Simulation summary

crystal & space group & case & experimental value & functional & compression modulus [GPa] \\
\hline
AlB2-type ZrB2 & P6/mmm & at 10 GPa & ZrB2 (P6/mmm) at ambient pressure: bulk modulus = 218 GPa & PBEsol & 289 \\
CdGeN2 & R-3m & - & - & PET-MAD-S 1.6 (machine-learned potential) & 197 \\
InSb-I & - & - & bulk modulus = 48.1 GPa (single crystal, 0 K, ultrasonic pulses) & PBEsol & 43 \\
Hg2TeSe & #115 & - & - & PBEsol & 46 \\
hexagonal close-packed Os & - & - & bulk modulus = 380 GPa (hcp, 298 K, annealed) & PBEsol & 435 \\
Mn2B & #140 & - & - & PET-OMAD-S (machine-learned potential) & 305 \\
B20 CoSi & - & under 4.5 GPa & CoSi (P213) at ambient pressure: bulk modulus = 207 GPa & PET-OMAD-S (machine-learned potential) & 246 \\
rock salt CsF & #225 & under 2 GPa & CsF (NaCl structure, Fm-3m) at ambient pressure: bulk modulus = 23.89 GPa (298 K, from single-crystal elastic constants) & PBEsol & 36 \\
NbWMo2 & Cmmm & - & - & PBEsol & 264 \\
Si2GeSn & #25 & (001) biaxial strain, ε = +1.5% & - & PBEsol & 65 \\
AlGaIn2As4 & #111 & - & - & PBEsol & 63 \\
AlMoWCu & #216 & - & - & r2SCAN & 206 \\
B20 RuSi & - & - & - & PBEsol & 231 \\
Al3InP4 & #160 & - & - & PBEsol & 81 \\
rock salt MgS & - & - & bulk modulus = 78.9 GPa (powder, high-pressure equation of state) & PBEsol & 78 \\
Mo2TaNb & #65 & - & - & PBEsol & 237 \\
NaCl-type SnSb & - & - & - & PBE+rVV10L & 55 \\
GaAlP2 & #160 & - & - & PBEsol & 86 \\
half-Heusler SnNiHf & #216 & - & - & PET-OMAD-S (machine-learned potential) & 123 \\
LiNaN2O6 & #148 & - & - & PET-OMAD-S (machine-learned potential) & 35 \\
NbTaC2 & #187 & - & - & r2SCAN & 291 \\
SnNi2Ag & #225 & - & - & PET-OMAD-S (machine-learned potential) & 151 \\
ZnMgSe2 & #166 & -2.4% [0001] uniaxial strain & - & PBEsol & 77 \\
LuCsS2 & #166 & - & - & PBEsol & 48 \\
BAlP2 & #115 & - & - & PBEsol & 116 \\
TiRh3 & Pm-3m & - & - & PBEsol & 261 \\
AlBN2 & P-4m2 & +3% shear strain between [001] and [100] & - & PBEsol & 268 \\
SnSi3 & #115 & - & - & PBEsol & 76 \\
InGaAlP3 & P3m1 & - & - & GFN1-xTB (tight binding) & 71 \\
AlInN2 & #160 & (0001) biaxial strain, ε = +3% & - & PBEsol & 135 \\
ZnSiN2 & P3m1 & - & - & PBE & 167 \\
Y2InN3 & P-3m1 & - & - & PBEsol & 172 \\